r2SCAN+U run on SmCrO3 (Pnma) finished: cell parameter a = 5.534 Å, b lattice parameter = 7.648 Å, c-axis length = 5.350 Å [experiment: a = 3.812 Å (perovskite, cubic or pseudocubic perovskite cell, on the paper's own axes)]
r2SCAN run on cubic BaZrO3 finished: cell parameter a = 4.210 Å [experiment: a = 4.181 Å (cubic perovskite)]
BEEF-vdW run on Ba1 F4 Zn1 (Cmc21) finished: cell parameter a = 4.283 Å, b lattice parameter = 15.022 Å, c-axis length = 5.985 Å [experiment: a = 4.19, b = 14.518, c = 5.836 Å (50 K, diffraction, on the paper's own axes)]
optB88-vdW run on orthorhombic BeSiN2 (Pna21) finished: cell parameter a = 4.994 Å, b lattice parameter = 5.766 Å, c-axis length = 4.699 Å [experiment: a = 2.869, c = 4.668 Å (mean value; basic cell, superstructure ignored, on the paper's own axes)]
r2SCAN run on B3 Cs1 Ge1 O7 (Pna21) finished: cell parameter a = 9.592 Å, b lattice parameter = 9.866 Å, c-axis length = 7.030 Å [experiment: a = 9.542, b = 9.823, c = 7.009 Å (293 K, diffraction, on the paper's own axes)]
rVV10 run on Fe2 Sn1 V1 (Fm-3m) finished: cell parameter a = 6.039 Å [experiment: a = 5.959 Å (diffraction)]
rev-vdW-DF2 run on chalcopyrite TlCuSe2 finished: cell parameter a = 5.921 Å, c-axis length = 11.932 Å [experiment: a = 5.844, c = 11.65 Å (chalcopyrite, 298 K, low-temperature form)]
r2SCAN+D3 run on chalcocyanite (CuSO4) finished: cell parameter a = 8.376 Å, b lattice parameter = 6.619 Å, c-axis length = 4.842 Å [experiment: a = 8.396, b = 6.676, c = 4.827 Å (100 K, diffraction, on the paper's own axes)]
OFR2 run on Er1 Si2 (P6/mmm) finished: cell parameter a = 4.059 Å, c-axis length = 3.849 Å [experiment: a = 3.78 Å (hexagonal)]
PBE+D3 run on green phase BaEr2CuO5 finished: cell parameter a = 12.066 Å, b lattice parameter = 5.621 Å, c-axis length = 7.092 Å [experiment: a = 12.142, b = 5.646, c = 7.107 Å (diffraction, on the paper's own axes)]
SCAN run on Cr2GeC MAX phase finished: cell parameter a = 3.014 Å, c-axis length = 12.031 Å [experiment: a = 2.955, c = 12.107 Å (powder XRD)]
AM05 run on NaCaB5O6(OH)6·5H2O (P-1) finished: cell parameter a = 6.605 Å, b lattice parameter = 8.731 Å, c-axis length = 12.786 Å, unit cell angle ∠(b, c) = 104.50 deg, unit cell parameter beta = 90.42 deg, γ = 108.67 deg